wurtzite GaSb (11-20), 8.6 Å thick film; DFT-PBEsol; calculated direct gap E<sub>g</sub>,dir: 1.291 eV; vs experimental value: GaSb (P63mc): band gap = 0.84 eV (nanostructure, monochromated valence EELS onset)
orthorhombic TiVCo<sub>2</sub>Si<sub>2</sub> (100) (#31), 7.2 Å thick film; DFT-PBE; E<sub>vac</sub> − E<sub>F</sub>: 4.53 eV
orthorhombic ordered Cd<sub>0.5</sub>Zn<sub>0.5</sub>Te<sub>0.75</sub>Se<sub>0.25</sub> (#42); PBE+D3; hole conductivity effective mass (directional harmonic mean): 0.147 mₑ
InGaSbAs (R3m); DFT-PBEsol; formation enthalpy: -0.16 eV atom⁻¹
B4 ZnO (10-10), 5.7 Å thick film; DFT-PBE; average nearest-neighbor distance ⟨d<sub>NN</sub>⟩: 1.896 Å; film thickness measured between the outermost atomic centers: 3.865 Å; minimum interatomic distance: 1.874 Å
CdCl2 (P-4m2), sheet, 2 layers; r2SCAN+D3(BJ); conduction band minimum below the vacuum level: 4.37 eV
B2 AgCd; PET-OMAD-S (machine-learned potential); formation enthalpy: -0.07 eV atom⁻¹; vs experimental value: formation enthalpy = -10.9 kJ/mol (298 K)
orthorhombic ordered K<sub>0.5</sub>Na<sub>0.25</sub>Li<sub>0.25</sub>TaO<sub>3</sub> (#38); PW91 (remark: doubtful); electron effective mass: 0.46 mₑ
monoclinic RuNiSi<sub>2</sub> (100) (#4), 9.1 Å thick film; PET-OMat-S (machine-learned potential); surface energy per unit area: 2.29 J/m²
trigonal ordered GaSe<sub>0.75</sub>S<sub>0.25</sub> (#156), neutral V<sub>Ga</sub> (site 4 of 4), relative to the pure elements, supercell of 32 atoms; r2SCAN+D3(BJ); ΔE<sub>f</sub>: 2.88 eV
hexagonal ordered W<sub>0.25</sub>Mo<sub>0.75</sub>N (#187), neutral V<sub>N</sub> (next to 6 Mo), relative to the pure elements, supercell of 32 atoms; LAK (remark: doubtful: it includes the strain energy of another functional's geometry); ΔE<sub>f</sub>: 1.30 eV
trigonal ordered In<sub>0.5</sub>Al<sub>0.5</sub>N (#156); PET-OMat-S (machine-learned potential); polycrystalline shear modulus in the Voigt-Reuss-Hill approximation: 80.94 GPa; aggregate Young's modulus Y (VRH): 205.3 GPa; elastic constant C<sub>11</sub>: 254.5 GPa; elastic constant C<sub>12</sub>: 92.14 GPa; elastic constant C<sub>13</sub>: 80.26 GPa; elastic constant C<sub>33</sub>: 317.0 GPa
hexagonal BaSi<sub>2</sub> (11-20) (#191), 16.4 Å thick film; DFT-PBEsol; surface energy per unit area: 0.49 J/m²
rhombohedral ordered InP<sub>0.5</sub>Sb<sub>0.5</sub> (11-20) (#160), 8.9 Å thick film; DFT (LDA); conduction band minimum below the vacuum level: 3.92 eV
hexagonal SrGa<sub>2</sub> (#191), neutral V<sub>Sr</sub>, 24 atoms per supercell; DFT-PBE; density of states N(E) averaged over approximately E<sub>F</sub> ± 0.4 eV: 0.497 states/eV per atom
Mg14ZnGa (Amm2), Ag substituting for Mg (site 7 of 7), 1 in 28; PET-OMat-S (machine-learned potential); substitutional energy: -0.40 eV
LuAu3Al7 (R-3c); DFT-PBE; density of states N(E) averaged over approximately E<sub>F</sub> ± 0.4 eV: 0.194 states/eV per atom
AlGa7Te2Se2S4, sheet; DFT-PBE; calculated E<sub>g</sub>: 1.51 eV
orthorhombic ordered Ta<sub>0.5</sub>Nb<sub>0.5</sub>WSe<sub>4</sub> (#25), neutral O<sub>i</sub>, 24 atoms per supercell; PBE+D3(BJ); density of states N(E) averaged over approximately E<sub>F</sub> ± 0.4 eV: 0.245 states/eV per atom
monoclinic Ti<sub>5</sub>Pd<sub>3</sub>Si<sub>8</sub> (#6); DFT-PBE; cell volume per atom: 15.0 Å3/atom
monoclinic TaNbWSe<sub>4</sub>S<sub>2</sub> (#8), nanosheet, 1L; DFT (LDA) (remark: doubtful); conduction band minimum below the vacuum level: 5.70 eV
hexagonal Si<sub>2</sub>CGe (#186), neutral V<sub>Si</sub> (3-fold site), 32 atoms per supercell; DFT-r2SCAN; density of states N(E) averaged over approximately E<sub>F</sub> ± 0.4 eV: 0.166 states/eV per atom
hexagonal K<sub>3</sub>P (#194), neutral V<sub>K</sub> (11-fold site), 24 atoms per supercell; DFT (LDA); highest spin magnetic moment among all atomic sites: 0.055 Bohr magnetons
tetragonal RuNiAl<sub>3</sub> (#107); DFT-r2SCAN; formation enthalpy: -0.66 eV atom⁻¹